{"compound": "Be₂SnSiN₄", "space_group": "Aem2", "method": "HSE06@PBE", "theoretical band gap [eV]": 4.0}
{"compound": "HfZrSe4", "space_group": "Pc", "method": "DFT-LDA", "theoretical band gap [eV]": 0.6}
{"compound": "Al₆Se₅S", "space_group": "Cm", "method": "r²SCAN+D3(BJ)", "theoretical band gap [eV]": 1.6}
{"compound": "2H-GaP", "method": "GGA-PBEsol", "theoretical band gap [eV]": 1.3, "expt.": "GaP (P63mc): band gap = 2.19 eV (nanostructure, film, 10 K, photoluminescence excitation)"}